Bi2ZrO5 (Cmc21) by r2SCAN meta-GGA -> calculated minimum direct band gap 3.197 eV
Ta2O5 (Cmmm), -1% biaxial strain in the (001) plane by r2SCAN meta-GGA -> calculated minimum direct band gap 3.300 eV; vs observed: unstrained Ta2O5 (Amm2): band gap = 4.0 eV (powder, diffuse reflectance)